Lattice constant c: theory against experiment

chalcopyrite CdGeP2 (I-42d)
- calculated, revPBE+D3: 10.71 Å
- calculated, DFT (PBEsol): 10.84 Å
- calculated, HSE06 hybrid DFT: 10.84 Å
- calculated, r2SCAN meta-GGA: 10.83 Å
- calculated, revPBE: 11.04 Å
- calculated, DFT (PBE): 10.98 Å
- calculated, vdW-DF-cx: 10.83 Å
- calculated, PBE+D3: 10.81 Å
- experiment: 10.775 Å (chalcopyrite, 298 K)
- experiment: 10.776 Å (chalcopyrite, 298 K)
- experiment: 10.765 Å (chalcopyrite, single crystal, X-ray diffraction)

L10 AuCu (P4/mmm)
- calculated, DFT (PBE): 3.631 Å
- calculated, r2SCAN meta-GGA: 3.57 Å
- calculated, DFT (PBEsol): 3.565 Å
- experiment: 3.67 Å (diffraction)

CdPtF6 (R-3)
- calculated, DFT (PBEsol): 14.54 Å
- calculated, DFT (PBE): 14.64 Å
- calculated, r2SCAN meta-GGA: 14.66 Å
- experiment: 14.603 Å (single crystal, X-ray diffraction)
- experiment: 14.623 Å (diffraction)
- experiment: 14.62 Å (LiSbF6 type, powder)

CaBPO5 (P3121)
- calculated, r2SCAN meta-GGA: 6.727 Å
- experiment: 6.612 Å (diffraction)
- experiment: 6.616 Å (powder X-ray diffraction)

Sr5Nb4O15 (P-3c1)
- calculated, DFT (PBEsol): 22.82 Å
- calculated, r2SCAN meta-GGA: 22.95 Å
- calculated, B3LYP: 23.27 Å
- calculated, DFT (PBE): 23.2 Å
- calculated, HSE06 hybrid DFT: 22.99 Å
- calculated, HSE06+D3: 22.67 Å
- calculated, DFT-LDA: 22.52 Å
- calculated, PBE0: 22.98 Å
- experiment: 22.968 Å (293 K, diffraction)

Zr3O (R-3c)
- calculated, DFT (PBE): 15.63 Å
- calculated, r2SCAN meta-GGA: 15.58 Å
- calculated, DFT (PBEsol): 15.45 Å
- experiment: 15.592 Å (diffraction)

Mg2Cu3Ge (P63/mmc)
- calculated, r2SCAN meta-GGA: 7.97 Å
- experiment: 8.051 Å (Cu3Mg2Si type, hexagonal, single crystal)

BaCo2Ge2 (I4/mmm)
- calculated, DFT (PBEsol): 11.97 Å
- calculated, r2SCAN meta-GGA: 12.34 Å
- experiment: 11.78 Å

Nb5N6 (P63/mcm)
- calculated, DFT (PBE): 10.4 Å
- calculated, DFT-LDA: 10.26 Å
- calculated, r2SCAN meta-GGA: 10.41 Å
- calculated, DFT (PBEsol): 10.31 Å
- experiment: 10.38 Å (diffraction)

matlockite-type CaHCl
- calculated, HSE06 hybrid DFT: 7.056 Å
- calculated, r2SCAN meta-GGA: 6.904 Å
- experiment: 6.861 Å (diffraction)
- experiment: 6.837 Å (powder, Guinier X-ray diffraction)

AmOCl (P4/nmm)
- calculated, DFT (PBEsol): 6.682 Å
- experiment: 6.78 Å (tetragonal)

PdSe (P42/mbc)
- calculated, PBE0: 7.069 Å
- calculated, r2SCAN meta-GGA: 7.057 Å
- calculated, DFT (PBEsol): 7 Å
- calculated, DFT-LDA: 6.934 Å
- calculated, DFT (PBE): 7.114 Å
- calculated, r2SCAN0: 7.034 Å
- calculated, vdW-DF2: 7.351 Å
- calculated, MS2: 7.035 Å
- experiment: 6.998 Å (153 K, diffraction)
- experiment: 6.998 Å

alpha-Ta2C
- calculated, vdW-DF-cx: 4.927 Å
- calculated, DFT-LDA: 4.891 Å
- calculated, HSE06 hybrid DFT: 4.927 Å
- calculated, DFT (PBEsol): 4.923 Å
- calculated, PBE0: 4.924 Å
- calculated, r2SCAN+D4: 4.936 Å
- calculated, AM05: 4.917 Å
- calculated, r2SCAN meta-GGA: 4.943 Å
- experiment: 4.941 Å (Mo2C type, pseudohexagonal)

Al4SiC4 (P63mc)
- calculated, HSE06 hybrid DFT: 21.67 Å
- calculated, r2SCAN meta-GGA: 21.67 Å
- experiment: 21.67 Å (hexagonal, XRD)
- experiment: 21.676 Å (8H, X-ray diffraction)
- experiment: 21.704 Å (hexagonal wurtzite-type Al4SiC4, single crystal, XRD and TEM)

HgZnC4N4Se4 (I-4)
- calculated, r2SCAN meta-GGA: 4.88 Å
- experiment: 4.698 Å (single crystal, 293 K, single-crystal X-ray diffraction)

NaGa4 (I4/mmm)
- calculated, DFT (PBEsol): 11.25 Å
- calculated, r2SCAN meta-GGA: 11.13 Å
- calculated, DFT (PBE): 11.41 Å
- experiment: 11.272 Å (diffraction)
- experiment: 11.19 Å (Al4Ba type)
- experiment: 11.263 Å